First-principles data

Calculations on a neutral v_Cr center (site 1 of 2) in Cr2TiZr2N5 [R3m, No. 160] (40-atom supercell, elemental reference states) with MACE-MPA-0 (machine-learned potential) (remark: not the ground state) yield an E_f of 0.7 eV.
With PET-OMat-S (machine-learned potential), we obtain for HfTiN [P3m1, No. 156] an incompressibility of 161 GPa.
Calculations on W substituting for Zr (site 1 of 2) in HfZr2TiN4 [P4mm] (1 in 8) with PBEsol yield a ΔE_sub of 3.5 eV.
With HISS, we obtain for a sheet of MgPbBr4 [P2/m] (2 layers) an effective mass of electrons of 0.38 m_e.
With RS-DDH, we obtain for a neutral Se_Ga center (site 1 of 4) in Ga4Al4Se7S [P3m1, No. 156] (48 atoms/cell) a calculated max. energy gap near E_F of 0.693 eV and a calculated electronic gap between occupied and empty levels of 0.000 eV.
Calculations on In6GaN7 [I-4m2] with GFN1-xTB (tight binding) yield an incompressibility of 80 GPa.
Calculations on BiSb3Si6S18 [P3, No. 143] with LDA (remark: doubtful: it includes the strain energy of another functional's geometry) yield an E_mix (ref. Bi2Si3S9 and Sb2Si3S9, both P63/m) of 0.452 meV/atom.
Calculations on a neutral K vacancy (site 2 of 2) in K3TiNb2O9 [P-3m1] (30-atom cell) with PBEsol yield a density of states within about 0.4 eV of the Fermi energy of 0.457 states/eV per atom.
With rMS-RPBEl, we obtain for the (10-10) surface of Sc4Ru3Ga [R-3m] (6.5 Å film) a work function Φ of 3.3 eV.
Calculations on As substituting for Se in MgCd2S2Se [Imm2] (1 in 5) with r2SCAN yield a total spin magnetic moment of the cell of 1 μB and a largest on-site spin moment of 0.366 μB.
With HSE12s, we obtain for a neutral v_Zn center in Ti3ZnN2 [P6_3/mmc, No. 194] (48 atoms/cell) a density of states within about 0.4 eV of the Fermi energy of 0.421 states/eV per atom.
Calculations on Sb2SeTe2 [P-1, No. 2] with HSE06+D3 yield a calculated bandgap of 0.4 eV. In experiments on Sb2SeTe2 (R-3m), the band gap is 0.34 eV (296 K, optical transmission).
With r²SCAN+D3(BJ), we obtain for a neutral v_Te center (site 1 of 3) in Hf2TiSe3Te3 [P3m1, No. 156] (36-atom supercell, elemental reference states) an E_f of 3.3 eV.
Calculations on a neutral Co_Pt center (site 4 of 4) in CoPt4Ni3Si8 [Pm, No. 6] (32-atom supercell, elemental reference states) with PBEsol yield an E_f of 0.2 eV.
Calculations on Hf substituting for Nb in TiTaNbMo6 [Fmm2] (1 in 4) with optB88-vdW yield a density of states within about 0.4 eV of the Fermi energy of 0.753 states/eV per atom.
With r2SCAN, we obtain for Mg2TiO4 [Pbam, No. 55] a calculated max. energy gap near E_F of 3.017 eV and a calculated electronic gap between occupied and empty levels of 3.017 eV.